Simulation summary

Crystal, Space group, System, Method, Result, expt.
3R-MoTe2, R3m, "sheet, 2 layers", HSE06@PBE, "theoretical direct gap E_g,dir 1.523 eV", "MoTe2 (P63/mmc): smallest direct gap = 1.06 eV (roughly, as the A exciton's energy, at an unstated temperature, by spectroscopic ellipsometry, on exfoliated multilayer flakes)"
rhombohedral AlO3Sc, #161, "neutral Al-on-Sc antisite (Al_Sc), 40-atom cell, from the pure elements", MACE-MPA-0+D3(BJ) (machine-learned potential), defect formation energy 1.77 eV, -
orthorhombic O5Ta2 (010) surface, #59, 13.1 Å film, PET-MAD-S 1.6 (machine-learned potential), E_surf 0.79 J m⁻², -
tetragonal O2Zr, -, -, r²SCAN, lattice parameter along the a axis 3.603 Å; c 5.225 Å; mass per unit volume 6.032 g/cc; mean nearest-neighbor separation 2.077 Å; smallest interatomic separation 2.077 Å, "a = 5.11 Å (tetragonal, face-centred fluorite-type cell), density = 6.1 g/cm³ (tetragonal, theoretical density)"